| Formula | Symmetry | Case | experimental value | Method | Result |
|---|---|---|---|---|---|
| CrGe | P2₁3 | - | - | r2SCAN | magnetic moment 0.0 μB/atom |
| Mg2CdZnS4 | Pmn21 | - | - | HSE06 | calculated band gap 3.5 eV |
| Pd₇Ta | I4/mmm | - | - | r2SCAN | bulk modulus 198 GPa |
| Al₂₁Ni₁₀Ho₄ | C2/m | - | - | r2SCAN | formation energy -0.6 eV/atom |
| FeB-type TiB (210) surface | - | - | - | r2SCAN | surface energy 2.9 J/m2 |
| HfCaS₃ | Pnma | - | - | r2SCAN+rVV10 | magnetic moment 0.0 μB/atom |
| Mo₂Pr₃N₆ | I4/mmm | - | - | r2SCAN | density 7.40 g/cm³; energy above competing phases 26 meV/atom; states at Fermi level 0.35 per eV per atom |
| Zr₃Hf₆N (221) surface | Cmc2₁ | - | - | r2SCAN | surface energy 2.1 J/m2 |
| CuZrHfSi₄ (150) surface | Cmcm | - | - | r2SCAN | work function 4.6 eV |
| Sn₂CuBa | Cmcm | - | - | r2SCAN | shear modulus 30 GPa; Young's modulus 75 GPa |
| SrGe₄O₉ | P321 | - | - | HSEsol | formation energy -2.0 eV/atom |
| MgAs₂O₄ (201) surface | P4₂/mbc | - | - | r2SCAN | surface energy 0.5 J/m2 |
| WC-type NbN | - | - | NbN (phase not stated): density = 8.4 g/cm³ (298 K), cohesive energy = 347 kcal/mol | r2SCAN+rVV10 | density 8.22 g/cm³; energy above competing phases -109 meV/atom; cohesive energy 7.19 eV/atom; states at Fermi level 0.08 per eV per atom |
| CuP | F-43m | - | - | r2SCAN | volume 17 Å³/atom |
| Cd₂Ge₂AsP₃ (100) surface | C2 | - | - | the study of adsorption in HSE06+D4 (starting from r2SCAN's structures) | adsorption energy of CO by HSE06+D4 -0.45 eV |
| WGdO₄Br | P-1 | - | - | r2SCAN | bulk modulus 46 GPa |
| Nb₂TiZnO₈ | Cm | - | - | HSE06 | calculated band gap 3.8 eV |
| Ba2BeP2 | Ibam | (010) surface | - | r2SCAN | ionization potential 2.3 eV |
| Ba₃Ge₅ (110) surface | Cmcm | - | - | LDA | work function 3.0 eV |
| Sr5Ta4O15 | P-3m1 | - | - | r2SCAN+rVV10 | formation energy -3.4 eV/atom |
| MgAs₂O₆ | P-31m | - | - | HSE06 | calculated least direct gap 5.61 eV; density 5.02 g/cm³; energy above competing phases -38 meV/atom |
| BaAs₂O₆ (001) surface | C2/c | - | - | r2SCAN | surface energy 0.5 J/m2 |
| CaYCuAs2 | P63mc | (21-30) surface | - | r2SCAN | surface energy 1.1 J/m2 |
| Pd2CdAl | Fm-3m | - | - | r2SCAN | magnetic moment 0.0 μB/atom |
| SnTi₃O₈ (10-1) surface | P2 | - | - | band alignment in G0W0 (on r2SCAN's bands) | ionisation energy by G0W0 at the most stable face 9.47 eV; electron affinity by G0W0 at the most stable face 5.28 eV |
| Sc₂CaO₄ | Cmcm | - | Sc2CaO4 (Pnma): volume = 12.20 Å³/atom (diffraction) | r2SCAN | volume 12 Å³/atom |
| Ag₂TeBr₆ | R-3 | - | - | HSE06 | calculated least direct gap 2.98 eV |
| alpha-PbO2-type SnO2 | Pbcn | - | SnO2 (rutile, P42/mnm): formation enthalpy = -138.8 kcal/mol | r2SCAN+rVV10 | formation energy -1.9 eV/atom |
| cubic TiPbO₃ | Pm-3m | - | TiPbO3 (P4mm): volume = 12.62 Å³/atom (298 K, diffraction) | B3LYP | volume 12 Å³/atom |
| Ga₅Gd₃O₁₂ garnet | - | iron interstitial defect | - | r2SCAN | volume that one added Fe atom takes up 19.6 Å³; change of the cell's net moment with one Fe atom added 2 μB |
| NiMg₅Nd | Cmcm | - | volume = 22.02 Å³/atom (293 K, diffraction) | r2SCAN | volume 22 Å³/atom |
| CuScGe | P-62m | - | - | r2SCAN | shear modulus 76 GPa; Young's modulus 186 GPa |